{"compound": "K6TiCr2F18", "space_group": "P321", "method": "DFT (r2SCAN)", "largest spin moment on one atom [μB]": 1.960}
{"compound": "NiO", "space_group": "#166", "experiment": "ordered moment = 1.8 μB (NaCl type, rhombohedrally distorted, for Ni)", "method": "DFT (PBE)", "largest spin moment on one atom [μB]": 1.363}
{"compound": "Y2MnVO6", "space_group": "P21/c", "method": "PBE+U", "largest spin moment on one atom [μB]": 3.920}
{"compound": "Pr2O2Se", "space_group": "#164", "method": "HSE06+D3(BJ)", "largest spin moment on one atom [μB]": 1.895}
{"compound": "RbNi3Al8O17", "space_group": "#160", "method": "PBE+U", "largest spin moment on one atom [μB]": 1.450}
{"compound": "BiFeO3", "space_group": "#99", "system": "at 2 gigapascals", "experiment": "BiFeO3 (R3c) at ambient pressure: ordered moment = 3.8 μB (for Fe, approximate)", "method": "r2SCAN+rVV10", "largest spin moment on one atom [μB]": 3.924}
{"compound": "In2CrF4", "space_group": "#139", "method": "DFT (r2SCAN)", "remark": "doubtful", "largest spin moment on one atom [μB]": 2.861}
{"compound": "LaCrO3", "space_group": "Pnma", "system": "spins alternating (001) planes", "experiment": "LaCrO3 (Pnma): ordered moment = 2.8 μB (powder, for Cr, neutron diffraction)", "method": "DFT (PBE)", "largest spin moment on one atom [μB]": 2.255, "energy relative to the ferromagnetic start [meV per Cr atom]": -69.33}
{"compound": "LiNbO3-type MnSnO3", "method": "DFT (LDA)", "largest spin moment on one atom [μB]": 4.233}
{"compound": "Mn3SSe2", "space_group": "C2/m", "system": "+3% biaxial strain in the (010) plane", "method": "LAK", "largest spin moment on one atom [μB]": 4.335}
{"compound": "LiCuVO4", "space_group": "Imma", "experiment": "ordered moment = 0.31 μB (for Cu, by neutron diffraction, on a single crystal)", "method": "DFT (LDA)", "remark": "doubtful: the cell isn't fully relaxed", "largest spin moment on one atom [μB]": 0.000}
{"compound": "AlFeO3", "space_group": "#161", "method": "SCAN", "remark": "not the ground state", "largest spin moment on one atom [μB]": 4.143}